Calculated properties

crystal, space group, system, theory, remark, average volume per atom [Å^3/atom], experimental value
InAu2AsSe4, P1, -, DFT-r2SCAN, -, 28.8, -
In2Al4N3As3, P3m1, -, optB88-vdW, -, 18.7, -
ZnCdAl2As2O2, P21, -, r2SCAN+rVV10, -, 17.3, -
Li2AgAuTiS4, I222, -, DFT-r2SCAN, -, 20.8, -
Nb6MoW5, Imm2, -, DFT-r2SCAN, -, 16.7, -
half-Heusler VCoGe, -, -, DFT-r2SCAN, -, 13.6, -
tetragonal YC2, I4/mmm, -, DFT-PBEsol, -, 13.5, volume 13.95 Å³/atom (diffraction)
RuPtNiAl3, P4mm, -, r2SCAN+rVV10, -, 13.0, -
RbVOBr3Cl, P1, -, PET-OMat-S (machine-learned potential), doubtful: it relaxed to a cell whose proportions differ from the given one's by over 8%, 33.2, -
fluorite-type CoSi2, Fm-3m, under biaxial strain of +1% in the (001) plane, AM05, -, 12.5, unstrained CoSi2 (Fm-3m): volume 12.87 Å³/atom (diffraction)
Pb3Hg2S3Te2, R3m, -, DFT-HSE06, -, 27.1, -
Pd, -, -, r2SCAN+rVV10, -, 14.7, volume 14.71 Å³/atom (diffraction)
TaMo6, R-3m, -, PET-OMat-S (machine-learned potential), -, 16.1, -
Ag3SbO4, P-43n, -, DFT-r2SCAN, -, 15.4, -
MgBeSnPbP2As2, P1, -, SG4, -, 23.6, -
Ni4InSn7, Amm2, -, DFT-PBEsol, -, 18.3, -
Rb2NbSeCl5, I4mm, at 6 GPa, DFT-PBEsol, -, 22.9, -
ScAg5, P4/mmm, -, DFT-PBEsol, -, 17.5, -
Cd2Hg2STe3, R3m, -, DFT-PBEsol, -, 32.0, -
MgIr3, Imm2, -, HSE12, -, 14.1, -
ordered Zn0.75Cd0.25Sn2, Pm-3m, -, r2SCAN+SOC, -, 25.8, -
Ta3TiV2C6, P4mm, -, r2SCAN+SOC, -, 10.3, -
Pb2Sn2ZnTe5, P3m1, -, DFT (LDA), -, 31.1, -
YIn3, I4/mmm, -, MACE-MPA-0 (machine-learned potential), -, 25.5, YIn3 (Pm-3m): volume 24.33 Å³/atom (diffraction)